Ge2 Sb1 Te1 Zr2 (#51) by r2SCAN -> volume 21.5 Å3/atom
Cs1 Ir1 La1 Si4 (#63) by r2SCAN -> volume 23.2 Å3/atom
Al3 Ga1 O6 (#146) by HSE06 -> volume 8.7 Å3/atom
Al1 Cu1 Mn2 O6 (#73) by r2SCAN+U -> volume 9.8 Å3/atom
O5 Sb2 (#20) by HSE06 -> volume 12.8 Å3/atom [expt.: O5 Sb2 (C2/c): volume = 11.37 Å³/atom (diffraction)]
CaLaLuO4 (Pnma) by PBE0 -> volume 14.3 Å3/atom
Li24CuZn7P4 (P3m1) by PBEsol -> volume 13.6 Å3/atom
Al1 Nb1 O6 Re1 (#65) by r2SCAN -> volume 10.5 Å3/atom
Hf1 N2 Sn1 (#164), non-spin-polarized by HSE06 -> volume 15.7 Å3/atom
Al18 F2 Mg5 Na2 O32 (#12) by r2SCAN -> volume 9.6 Å3/atom
Cu1 N3 Zr2 (#194) by r2SCAN -> volume 13.2 Å3/atom
NaNbO3 (R3c) by HSE06+D3 -> volume 11.6 Å3/atom [expt.: volume = 11.93 Å³/atom (84 K, diffraction)]
CaC2-type BaO2 by PBE0 -> volume 16.5 Å3/atom [expt.: volume = 16.33 Å³/atom (diffraction)]
Al3VO6 (C2) by r2SCAN+U -> volume 8.9 Å3/atom
Al1 B6 Fe6 (#65) by r2SCAN -> volume 8.4 Å3/atom
scheelite-type PbMoO4 by HSE06 -> volume 15.2 Å3/atom [expt.: volume = 14.90 Å³/atom (diffraction)]
Fe1 Gd2 O7 Sb1 (#74) by r2SCAN+U -> volume 12.5 Å3/atom
Al2 Be7 Cl6 P2 S4 (#21) by r2SCAN+rVV10 -> volume 17.9 Å3/atom
Ge1 In1 Se1 (#166) by r2SCAN+rVV10 -> volume 27.3 Å3/atom
Bi2 Li4 Te1 Th1 (#166) by r2SCAN+rVV10 -> volume 26.2 Å3/atom
Mg2Ni3Ge (R-3m) by r2SCAN -> volume 13.4 Å3/atom
Ca1 In1 Se8 Y3 Zn1 (#160) by r2SCAN+rVV10 -> volume 27.5 Å3/atom
Hg6SiSe8 (P-42m) by r2SCAN+rVV10 -> volume 28.2 Å3/atom
O3 Se1 Si2 (#46) by r2SCAN -> volume 19.0 Å3/atom